Simulation summary

| Formula | Symmetry | Case | Theory | Mean atomic volume [Å^3/atom] | experimental value |
|---|---|---|---|---|---|
| Gd3Mg3In2Pb | P-62m | - | r2SCAN+rVV10 | 26.1 | - |
| Zr3TaC2N2 | R-3m | - | r2SCAN | 12.0 | - |
| CaCuSeF | P4/nmm | - | r2SCAN | 16.3 | - |
| alpha-AgGaO2 | R-3m | - | r2SCAN+rVV10 | 11.8 | AgGaO2 (Pna21): volume = 13.59 Å³/atom (293 K, diffraction) |
| Ti3TaC2 | R-3m | - | r2SCAN+rVV10 | 13.3 | - |
| Ba2ZnAs2 | Ibam | - | r2SCAN | 30.7 | volume = 30.14 Å³/atom (200 K, diffraction) |
| Er4GeTe3 | Cmmm | - | r2SCAN+rVV10 | 27.1 | - |
| AgHg24Zn7Se32 | I-42m | - | r2SCAN+rVV10 | 27.3 | - |
| Ni2Ge3O8 | C2/m | - | r2SCAN+U | 10.2 | - |
| Ho4RhGa12 | Im-3m | - | r2SCAN | 18.1 | - |
| Sr7PbBi2O2 | I4/mmm | no spin | r2SCAN+rVV10 | 29.5 | - |
| Mn2NF | Cm | - | r2SCAN | 12.3 | - |
| CsTbMgTe3 | Cmcm | - | HSE06 | 38.7 | - |
| α-Bi2Te3 | - | - | r2SCAN+rVV10 | 35.2 | volume = 33.95 Å³/atom (diffraction) |
| Sm2HgO4 | C2/m | - | HSE06 | 15.9 | - |
| NaPd2Te3 | P-3m1 | - | r2SCAN+rVV10 | 26.1 | - |